h-gallium telluride, Te-site Be, 6.25% Be-doped by HSE06 hybrid DFT → calculated largest eigenvalue gap in the neighborhood of the Fermi level 0.750 eV, calculated E_gap (HOMO-LUMO) 0.000 eV; vs measured: GaTe (P63/mmc): smallest direct gap 1.45 eV (film, optical transmission)